DFT results

compound, space group, case, theory, remark, result, observed
Pd₃Rb₂Se₄, Fddd, "ε_[010] = -0.5%, uniaxial", HSE06 hybrid DFT, -, computed energy gap 1.68 eV, -
wurtzite InP, P63mc, -, DFT (PBE), -, harmonic average of the effective mass of holes over crystal directions 0.126 m0, "InP (P63mc): hole mass 0.25 m_e (nanostructure, in the basal plane, magneto-photoluminescence up to 29 T)"
MoW₂O₉, Cmmm, "under uniaxial strain of +1.6% in the [001] direction, other dimensions fixed", DFT (PBE), doubtful: the gap is so narrow that the bands may be inverted, harmonic average of the effective mass of holes over crystal directions 1.950 m0, -
MgSrH₄, Cmc2₁, under 2 GPa, DFT (PBE), -, unit-cell parameter a 3.931 angstrom; cell length b 13.27 angstrom; lattice constant c 5.498 angstrom; crystallographic density Dx 2.686 g/cm³; mean distance to the closest neighbouring atom 1.984 angstrom; minimum first-shell coordination distance d_min of Sr 2.396 angstrom, "MgSrH4 (Cmc21): a = 3.966, b = 13.685, c = 5.575 Å (295 K, neutron powder diffraction, on the paper's own axes)"
Al₂CuIr, Cmme, (010)-plane biaxial strain: +2.4%, DFT (PBEsol), -, DOS near EF (about ±0.2 eV) 0.095 states/eV per atom; strain energy 17.09 meV/atom; ⟨σ∥⟩ (tension positive) 8.272 GPa, -
GeSiO₄, Cc, -, DFT (PBEsol), -, me* 0.53 m0, -
AlScN₂, P3m1, under 16 GPa, DFT (PBE), -, ΔV/V -12.34 %, -
Zr₂Hf₄C₃N₃, Cm, (010)-plane biaxial strain: +2.4%, vdW-DF-cx, -, DOS near EF (about ±0.4 eV) 0.240 states/eV per atom, -
CoZrGe₂Si₂, C2, -, DFT (PBE), doubtful: it includes the strain energy of another functional's geometry, ΔHf -0.08 eV atom⁻¹, -
CuSiSb₂, P4/mmm, under 2 GPa, PW91+SOC, -, average volume per atom 20.1 Å³ per atom, -
HgCd₃Se₂Te₂, Pmm2, -, Stillinger-Weber (force field), -, G_VRH 21.95 GPa; E_VRH 57.00 GPa; Poisson's ratio (Voigt–Reuss–Hill average) 0.298; polycrystalline longitudinal elastic wave velocity vl 3.450 km s⁻¹; polycrystalline shear wave velocity 1.849 km s⁻¹; Debye characteristic temperature from elastic data 196.3 K, -
Al₃Ga₂InP₆, Cm, -, DFT (PBEsol), -, ΔHf -0.44 eV atom⁻¹, -
3R-tungsten disulfide, R3m, (101̄0)-plane biaxial strain: -2%, PBE+D3(BJ), -, lattice constant c 17.76 angstrom; crystallographic density Dx 8.172 g/cm³; mean distance to the closest neighbouring atom 2.395 angstrom; minimum first-shell coordination distance d_min of W 2.394 angstrom; largest W–ligand distance in the first coordination shell 2.412 angstrom; strain perpendicular to the (101̄0) plane 0.586 %, "unstrained WS2 (3R, R3m): a = 3.162, c = 18.5 Å, density 7.73 g/cm³"
ZrSiC₂, P3m1, -, PW91, doubtful, me* 0.52 m0, -
Na5LiSe6, P-62m, at 4.5 GPa, DFT-LDA, -, average volume per atom 20.8 Å³ per atom, -
Bi₂AlGa, P3m1, -, MACE-MPA-0 (machine-learned potential), -, lowest zone-center optical phonon frequency (negative if imaginary) 40.19 cm⁻¹, -
Ca3In2As4, Pnnm, -1.5% biaxial strain in the (010) plane, DFT (PBEsol), -, largest As–ligand distance in the first coordination shell 3.229 angstrom; strain perpendicular to the (010) plane 0.915 %, -
vanadium, Im3̄m, -, rSCAN, -, DOS near EF (about ±0.2 eV) 1.681 states/eV per atom; mean Fermi velocity ⟨vF⟩ 4.101 10⁵ m/s, -
ZnMgO₂, C2, -, HSE06@PBE, -, computed energy gap 3.69 eV, Mg0.5Zn0.5O (alloy): band gap 4.5 eV (film)
Chevrel-phase Mo₆NaSe₈, -, -, LAK, -, DOS near EF (about ±0.4 eV) 0.501 states/eV per atom, -
SnSi₅, P3m1, (0001)-plane biaxial strain: -1%, PET-MAD-S 1.6 (machine-learned potential), -, strain energy 2.359 meV/atom; ⟨σ∥⟩ (tension positive) -1.713 GPa, -
Sn₂SSe₃, P3m1, constrained to the W₂SSe₃ lattice, PBE+D3(BJ), -, mean distance to the closest neighbouring atom 2.702 angstrom; avg. NN distance at the Sn site (6 neighbors) 2.795 angstrom, -
Ge₂SbNbO₆, Amm2, -, DFT (PBE), -, harmonic average of the effective mass of holes over crystal directions 0.686 m0, -
TiSTe, -, "sheet, biaxially strained in plane by +1%", DFT (PBE), -, lowest zone-center optical phonon frequency (negative if imaginary) 110.0 cm⁻¹, -
NbW₃S₄Te₄, Pm, (010)-plane biaxial strain: -1.2%, r²SCAN+D3(BJ), -, largest Nb–ligand distance in the first coordination shell 2.411 angstrom; strain perpendicular to the (010) plane 0.485 %, -
Sn₄Se₅S₃, Cm, (010)-plane biaxial strain: +2%, r2SCAN meta-GGA, -, strain energy 5.098 meV/atom; ⟨σ∥⟩ (tension positive) 1.615 GPa, -
MnCuSe₂O₆, P2₁/c, -, PBE+U, -, largest local magnetic moment (spin contribution) 4.590 μ_B, -
chromium(III) telluride, R3̄, (112̄0)-plane biaxial strain: +0.5%, DFT (PBEsol), -, average volume per atom 23.8 Å³ per atom, unstrained Cr2Te3 (P-31c): volume 24.27 Å³/atom (diffraction)
AlIn₅P₄As₂, P3m1, (0001)-plane biaxial strain: -2%, r2SCAN meta-GGA, -, unit-cell parameter a 4.080 angstrom; lattice constant c 20.75 angstrom; crystallographic density Dx 4.857 g/cm³; mean distance to the closest neighbouring atom 2.501 angstrom; minimum first-shell coordination distance d_min of Al 2.368 angstrom; largest Al–ligand distance in the first coordination shell 2.483 angstrom, -
zinc-blende boron arsenide, -, under 4 GPa, DFT (PBE), -, average volume per atom 13.6 Å³ per atom, BAs (F-43m) at ambient pressure: volume 13.63 Å³/atom (diffraction)
Cs2NiF6, Fm-3m, -, DFT (PBE), -, "lowest zone-center optical phonon frequency (negative if imaginary) 58.92 cm⁻¹; relative permittivity εr (electronic contribution, averaged over directions) 2.275; long-wavelength index of refraction (isotropic average) 1.508; ne − no 0.000", -
NiCoFeMn, Pmm2, -, DFT-LDA, "doubtful: the run may have ended in a false, metastable or unconverged electronic or spin state", net spin moment 0.00 μB/atom, "NiCoFeMn (fcc, Fm-3m): saturation moment per atom 0.19 μB (as-cast, not at 0 K)"